First-principles data

crystal	space group	case	observed	theory	remark	result
Cd1 Pb1 S1 Se1	R3m, #160	-	-	DFT (PBE)	-	volume 29.6 Å³/atom
Ba2 F3 H3 Na2	P-4m2, #115	at 3 GPa	-	DFT (PBEsol)	-	theoretical band gap Eg 3.40 eV
scacchite (manganese dichloride)	R-3m, #166	-	-	rev-vdW-DF2	not the ground state	Voigt–Reuss–Hill shear modulus 12.02 GPa; Young's modulus (Voigt–Reuss–Hill average) 30.97 GPa; elastic stiffness coefficient c11 65.75 GPa; elastic stiffness coefficient c12 21.79 GPa; elastic stiffness coefficient c13 10.79 GPa; elastic stiffness coefficient c33 26.84 GPa
zinc-blende InP	F-43m	+3.6% shear strain between [110] and [001]	unstrained InP (zinc blende, F-43m): highest zone-centre phonon 302 cm⁻¹ (confocal micro-Raman)	revPBE	without LO-TO splitting	highest phonon wavenumber at q = 0 (without LO–TO splitting) 282 cm⁻¹